DFT results

formula, symmetry, case, measured, method, atomic volume [Å³ per atom]
Al2 Co4 Ga1 Sn1, No. 47, -, -, PET-OMat-S (machine-learned potential), 12.7
RuCu2Ag, F-43m, -, -, TPSS, 13.9
Ga1 Nb5, No. 10, +1.5% [100] uniaxial strain, -, HISS, 17.3
H3 I3 Se3 Ti1 Zr2, No. 8, -, -, r2SCAN+D3(BJ), 20.0
ordered VW0.5Mo0.5, No. 225, under 3 GPa pressure, -, DFT (LDA), 13.6
HP-Bi2O3, -, -0.8% biaxial strain parallel to (10-10), unstrained Bi2O3 (P-421c): volume 16.91 Å³/atom (diffraction), DFT-r2SCAN, 15.8
Ba2 C1 Cl2 N2, No. 12, -, -, SevenNet-0+D3(BJ) (machine-learned potential), 24.7
Ag1 Ba1 P1, No. 63, -, Ag1 Ba1 P1 (P63/mmc): volume 25.76 Å³/atom (diffraction), DFT-r2SCAN, 26.2
Hg2 Se4 Te1 Zn3, No. 160, -, -, Hartree-Fock, 29.0
Ag3 Ru3 W2, No. 38, -, -, DFT-HSE06, 15.4
CdAs2, I4122, -2.4% uniaxial strain along [110], -, DFT-r2SCAN, 25.1
PdAlO2, R-3m, -, -, HSE12, 10.2
C2 In1 Nb4 P1, No. 187, -, -, TM, 14.5
Ag1 La2 Si3, No. 187, -, -, DFT-PBEsol, 21.9
ZnPt2In, Pmm2, -, -, DFT-PBEsol, 15.8
Al6 Ba2 Cu1 Zn1, No. 166, -, -, DFT-r2SCAN, 23.2
Hf1 Ni1 Ru1 Si2, No. 119, -, -, rVV10, 14.7
Pb3GeTe8, P422, -, -, DFT-r2SCAN, 32.5
Cs1 S2 Y1, No. 160, -, -, rSCAN, 29.1
Fe1 Ga5 Hf1, No. 123, -2.4% [100] uniaxial strain, -, DFT-PBEsol, 15.3
Cu2 Ti1, No. 63, -, -, PET-OMat-S (machine-learned potential), 13.4
B2 Ca1 Ga2 O7, No. 155, -, -, DFT-PBEsol, 13.7
N1 Ti1 W1, No. 157, -, -, r2SCAN+rVV10, 12.0
As1 Na3 Sb2 Sr3, No. 189, under 1.5 GPa pressure, -, PET-OMat-S (machine-learned potential), 29.6